Crystal, Symmetry, System, expt., Theory, Remark, Result
NaBiF6, R-3, -, -, DSH, doubtful, calculated maximum bandgap in the neighbourhood of the Fermi energy 9.300 eV
O6RuY3, "R-3, rhombohedral", "neutral missing ruthenium atom (site 2 of 2), 40-atom cell", -, r2SCAN0, doubtful, calculated maximum bandgap in the neighbourhood of the Fermi energy 1.754 eV; calculated energy of the lowest unoccupied state relative to the highest occupied state 0.000 eV; total magnetic moment per cell 2 μB; largest single-site spin moment (m_max) 1.177 μB
SSb2Te2, "Cm, monoclinic", -, -, r2SCANh, doubtful, calculated maximum bandgap in the neighbourhood of the Fermi energy 0.267 eV; calculated energy of the lowest unoccupied state relative to the highest occupied state 0.267 eV
AgCsKSb, "Ama2, orthorhombic", -, -, HSE, -, calculated maximum bandgap in the neighbourhood of the Fermi energy 1.849 eV; calculated energy of the lowest unoccupied state relative to the highest occupied state 1.849 eV
AgCl7Cs2, "C2/m, monoclinic", "neutral missing chlorine atom (4-fold site), 30-atom cell", -, rev-vdW-DF2, -, calculated maximum bandgap in the neighbourhood of the Fermi energy 0.822 eV; calculated energy of the lowest unoccupied state relative to the highest occupied state 0.000 eV
delafossite CuO2Y, "R-3m, rhombohedral", -, CuO2Y (phase not stated): optical gap 3.5 eV, r2SCAN+rVV10, -, calculated maximum bandgap in the neighbourhood of the Fermi energy 2.881 eV; calculated energy of the lowest unoccupied state relative to the highest occupied state 2.881 eV
Ga2Te5, "I4/m, tetragonal", "rhodium-for-gallium substitution, 1 in 8", "Ga2Te5 (I4/m): smallest direct gap 1.36 eV (film, optical absorption corrected for scattering)", GW (G0W0@r2SCAN), -, calculated maximum bandgap in the neighbourhood of the Fermi energy 1.094 eV; calculated energy of the lowest unoccupied state relative to the highest occupied state 1.094 eV
NaAg2BiBr6, R3, "neutral H interstitial, 30-atom cell", -, HSE, -, calculated maximum bandgap in the neighbourhood of the Fermi energy 3.007 eV; calculated energy of the lowest unoccupied state relative to the highest occupied state 0.000 eV